Computed values

Mn2Be3Si [R-3m] by r2SCAN => net magnetic moment μ 0.84 μ_B/atom
(C4H8O2)(C2Cl2) [C2/m] by r²SCAN+D4 => computed energy gap 4.84 eV
ScGa3N4 [Pm-3m], gap: HSE06, wavelength: 589, thickness: 500 by r2SCAN => computed Kane parameter E_p for the transition across the lowest direct bandgap 0.02 eV
LiEuCl3 [Pnma] by r²SCAN+U, with Eu²⁺ and U = 5 eV => r2SCAN+U bandgap with 4f electrons treated as valence 3.65 eV
C3O3N3Br3 [Fmm2] by rev-vdW-DF2 => calculated density 2.89 g/cm3
CaEu3Se4 [Cmmm] by r²SCAN+U, with Eu²⁺ and U = 5 eV => energy position of the first unoccupied 4f state from r²SCAN+U 10.7 eV, position of the highest occupied 4f level (r2SCAN+U) 0.4 eV
KMnO2 [C2/m], bands: r2scan by r2SCAN => energy width W of the d bands nearest the Fermi level 2.30 eV, maximum hopping amplitude t_max of the frontier d bands 0.285 eV, spread in frontier d-orbital energies ε_d 1.16 eV
CrB-type SrGe by PBE => E_f -0.62 eV atom⁻¹
NdZn2 [Imma] by PBEsol => volume 20.3 Å^3/atom [experiment: volume 21.44 Å³/atom (diffraction)]
LaCu3Mn4O12 [P1] by r2SCAN => net magnetic moment μ 0.50 μ_B/atom
MoFeB [Pnma] by r2SCAN => E_f -0.33 eV atom⁻¹
AgInCr2Te4 [I-42m] by HSE06 => computed energy gap 0.00 eV
VCrRh6 [P6_3/mmc] by r2SCAN => E_f -0.26 eV atom⁻¹
orthorhombic SiP2 [Pnma] by r²SCAN+rVV10 => calculated density 2.42 g/cm3, decomposition energy ΔE_d (compound minus competing phases) 18 meV/atom, cohesive energy per atom 4.12 eV atom⁻¹
ZnCo4S5 [Cmc2_1] by r²SCAN+rVV10 => highest magnetic moment on any atom 2.32 Bohr magnetons, μ_0M 0.00 T
Cs2SnGeBi2 [P3m1] by PBE => E_f -0.23 eV atom⁻¹
MnCoRuSi [F-43m] by r2SCAN => net magnetic moment μ 1.01 μ_B/atom [experiment: MnCoRuSi (alloy, Fm-3m): saturation moment per atom 0.98 μB (3 K, vibrating sample magnetometry)]
Bi4SnTe7 [P-3m1] by r²SCAN+rVV10 => net magnetic moment μ 0.00 μ_B/atom
Li4BeZnGe2 [R3m] by r2SCAN => calculated density 3.89 g/cm3, decomposition energy ΔE_d (compound minus competing phases) 47 meV/atom, cohesive energy per atom 2.71 eV atom⁻¹
Sc2ZrRhC4 [Immm], spin-restricted by r2SCAN => calculated density 5.86 g/cm3, cohesive energy per atom 6.80 eV atom⁻¹, DOS at the Fermi level 0.242 per eV per atom
monoclinic ZnSiO3 pyroxene by r2SCAN => bulk modulus K 87 GPa [experiment: bulk modulus 75 GPa (clinopyroxene HT-C2/c)]
Cs2RbAg3Sb2 [R-3m] by r2SCAN => computed energy gap 1.62 eV
TlAuTe [Pmma] by r²SCAN+rVV10 => volume 30.2 Å^3/atom
CsPt2O3 [P-3m1] by r²SCAN+rVV10 => E_f -0.89 eV atom⁻¹